First-principles data

hexagonal InPd in P6/mmm by PBEsol -> calculated band gap 0.00 eV [experimental value: InPd (B2, Pm-3m): band gap = 0 eV (a metal, no gap)]
tetragonal ordered In0.4Ga0.6P in I-4m2 by HSE06 -> calculated band gap 1.94 eV [experimental value: In0.4Ga0.6P (alloy, F-43m): optical gap = 1.85 eV (approximate, 3.5-4 nm film made by ion implantation on GaP(111), optical absorption)]
tetragonal BiCuOSe in P4/nmm, under biaxial strain of +1.5% in the (001) plane, other dimensions fixed by HSE06 -> calculated band gap 1.05 eV [experimental value: unstrained BiCuOSe (P4/nmm): band gap = 0.82 eV (powder, infrared diffuse reflectance)]
CuAu-ordered AlGaN2 in P-4m2 by r²SCAN -> calculated band gap 3.36 eV
orthorhombic Ba2Rh2Zn in Immm by HSE03 -> calculated band gap 0.00 eV
trigonal Al3Ru in P-3m1 by HSE06 -> calculated band gap 0.00 eV
tetragonal BaGe2 in I41/amd, same cell size and shape as BaSi2 by WC -> calculated band gap 0.00 eV [experimental value: unstrained BaGe2 (orthorhombic, Pnma): band gap = 1.0 eV]
monoclinic S3Se2TeZr3 in Cm, biaxially strained by -0.75% in the (001) plane by r2SCAN+D3(BJ) (remark: doubtful: the gap is so narrow that the bands may be crossed or inverted) -> calculated band gap 0.11 eV
CaCo2SiP in I4mm by BEEF-vdW -> calculated band gap 0.00 eV
orthorhombic Au2CuNb3Zn6 in Cmmm, -1.2% uniaxial deformation along [010] by HISS+SOC -> calculated band gap 0.00 eV
trigonal KSTl in P3m1 by QSGW -> calculated band gap 3.02 eV
tetragonal Hf2MoRu in P4/mmm by LAK -> calculated band gap 0.00 eV